Simulation summary

Si2GeO6 (C222)
functional: SevenNet-l3i5 (machine-learned potential)
volume: 14.9 Å³/atom

WMo (Cmmm), -2% biaxial strain in the (100) plane
functional: PET-OMat-S (machine-learned potential)
E(ε) − E(0): 21.51 meV atom⁻¹
average in-plane stress (tensile positive): -11.00 GPa

GaAl2As3 (P3m1), -0.8% uniaxial strain along [1-100]
functional: GGA-PBEsol
cell length a: 3.992 Å
unit-cell edge length c: 9.841 Å
mass density: 4.237 g cm⁻³
average nearest-neighbour interatomic distance: 2.449 Å
distance from arsenic to the closest atom in its first coordination shell: 2.449 Å
longest As bond length in the first coordination shell: 2.462 Å

ZnSiN2 (R3m), -1% biaxial strain in the (0001) plane
functional: CHGNet 0.3.0 (machine-learned potential)
volume: 10.6 Å³/atom

SiGe (Ama2)
functional: GGA-PBEsol
mass density: 3.926 g cm⁻³
average nearest-neighbour interatomic distance: 2.378 Å
cell length a: 3.921 Å
b-axis lattice constant: 11.09 Å
unit-cell edge length c: 7.839 Å
average distance from the Ge site to its 4 nearest neighbors: 2.415 Å

α-SnO (P4/nmm)
functional: DFT-LDA
volume: 16.8 Å³/atom
measured: volume = 18.13 Å³/atom (296 K, diffraction)

rocksalt LiCl, +2% biaxial strain in the (110) plane
functional: GGA-PBEsol
volume: 16.7 Å³/atom
measured: unstrained LiCl (Fm-3m): volume = 17.00 Å³/atom (diffraction)

Sr2CuSbO6 (Fm-3m)
functional: MACE-MPA-0 (machine-learned potential)
volume: 12.8 Å³/atom

MnFeNi6 (P4/mmm), +0.5% biaxial strain in the (001) plane
functional: GGA-PBEsol
DOS near E_F (about ±0.2 eV): 0.781 states/eV per atom
spin polarization around the Fermi energy: -30.78 %
largest atomic spin magnetic moment: 3.245 μ_B
E(ε) − E(0): 0.430 meV atom⁻¹
average in-plane stress (tensile positive): 1.363 GPa

Zr3Ti2O10 (I4/mmm), at 4.5 GPa
functional: r2SCAN+rVV10
calculated band-gap energy: 1.77 eV

Ti4S7Te (R3m)
functional: GGA-PBEsol
mass density: 3.869 g cm⁻³
average nearest-neighbour interatomic distance: 2.411 Å
cell length a: 6.990 Å
unit-cell edge length c: 16.54 Å
average distance from the Ti site to its 6 nearest neighbors: 2.451 Å

CdZnSn2O6 (R3), R3 order with 77% unlike pairs
functional: GGA-PBE
calculated band-gap energy: 0.56 eV

PdHf2 (Fm-3m)
functional: PET-MAD-S 1.6 (machine-learned potential)
lowest zone-centre optic mode frequency (negative when imaginary): 149.9 cm⁻¹

Pt3Ge5S3Se5, sheet
functional: GGA-PBE
DOS near E_F (about ±0.2 eV): 0.379 states/eV per atom

VOCl, 2D sheet
functional: WC
WF: 5.33 eV

YLiS2O8 (Amm2), at 5 GPa
functional: DFT-LDA
cell length a: 6.453 Å
b-axis lattice constant: 6.589 Å
unit-cell edge length c: 5.989 Å
mass density: 3.756 g cm⁻³
average nearest-neighbour interatomic distance: 1.579 Å
distance from oxygen to the closest atom in its first coordination shell: 1.449 Å

CoTe, sheet
functional: GGA-PBEsol
remark: doubtful
DOS near E_F (about ±0.2 eV): 1.178 states/eV per atom

In2PSb (P3m1), +1% biaxial strain in the (11-20) plane, other dimensions held
functional: SCAN
remark: doubtful: the k-mesh, or the interpolation on it, may be too coarse
DOS near E_F (about ±0.2 eV): 0.047 states/eV per atom

MnZn3 (Pm-3m)
functional: WC
remark: not the ground state
elastic Debye temperature θ_D: 423.5 K

TiSiC2 (P3m1)
functional: HSE
calculated band-gap energy: 1.91 eV

InAlN2 (P3m1)
functional: GW (G0W0 from PBE)
calculated band-gap energy: 1.70 eV
measured: Al0.5In0.5N (alloy, wurtzite, P63mc): optical gap = 2.56 eV (film, sputtered on sapphire, degenerate n-type 10^20-10^21 cm-3, Burstein-Moss shifted)

NbW2MoSe8 (P-6m2)
functional: SCAN
DOS near E_F (about ±0.4 eV): 0.208 states/eV per atom

CdHg4S5 (R3m)
functional: Stillinger-Weber (force field)
compression modulus: 67 GPa

SrCl2 (Pnnm)
functional: GW (G0W0 from PBE)
calculated smallest direct gap: 7.929 eV
measured: SrCl2 (Fm-3m): band gap = 7.5 eV

WPb2 (P6_422), on the lattice of WSn2
functional: r²SCAN
elastic stiffness coefficient c44: 55.82 GPa
Poisson's ratio (Voigt–Reuss–Hill average): 0.336
aggregate compressional wave velocity V_P: 4.136 km/s
polycrystalline transverse sound velocity: 2.058 km/s
elastic Debye temperature θ_D: 255.7 K

TiW (Cmmm), +2.4% shear strain between [010] and [100]
functional: GGA-PBEsol
DOS near E_F (about ±0.2 eV): 1.352 states/eV per atom
mean Fermi speed: 4.148 10⁵ m/s
E(ε) − E(0): 2.158 meV atom⁻¹
shear component of the stress tensor: 1.877 GPa

face-centered cubic Cu
functional: WC
remark: doubtful
Hill-averaged shear modulus G_H: 59.85 GPa
modulus of elasticity (Hill average): 161.7 GPa
elastic stiffness coefficient c11: 222.1 GPa
elastic stiffness coefficient c12: 160.4 GPa
elastic stiffness coefficient c44: 93.06 GPa
Poisson's ratio (Voigt–Reuss–Hill average): 0.351
measured: shear modulus = 44.1 GPa (polycrystal, 298 K, annealed), Young's modulus = 117 GPa (fcc), C11 = 168.3 GPa (fcc), C12 = 122 GPa, C44 = 75.6 GPa (fcc, single crystal, 298 K), Poisson's ratio = 0.343 (annealed)

HfTiO4 (R-3m)
functional: vdW-DF
remark: doubtful: it includes the strain energy of another functional's geometry
E_f: -3.28 eV atom⁻¹
measured: HfTiO4 (orthorhombic alpha-PbO2 type, disordered, Pbcn): formation enthalpy = -2034 kJ/mol (powder, 298 K, oxide-melt solution calorimetry with tabulated oxide enthalpies)

BaAl2Si2 (Pnma), -0.75% biaxial strain in the (001) plane
functional: GGA-PBE
cell length a: 10.02 Å
b-axis lattice constant: 4.230 Å
unit-cell edge length c: 10.95 Å
mass density: 3.541 g cm⁻³
average nearest-neighbour interatomic distance: 2.679 Å
distance from silicon to the closest atom in its first coordination shell: 2.508 Å
measured: BaAl2Si2 (Pnma): a = 10.07, b = 4.234, c = 10.866 Å (298 K, diffraction, on the paper's own axes)

GaN5O14 (I-4)
functional: rev-vdW-DF2
calculated band-gap energy: 1.47 eV

Ba2AlNbO6 (Fm-3m)
functional: AM05
volume: 12.6 Å³/atom

gray antimony (Sb), -1% uniaxial strain along [11-20]
functional: GGA-PBE
volume: 32.6 Å³/atom
measured: unstrained Sb (R-3m): volume = 30.14 Å³/atom (diffraction)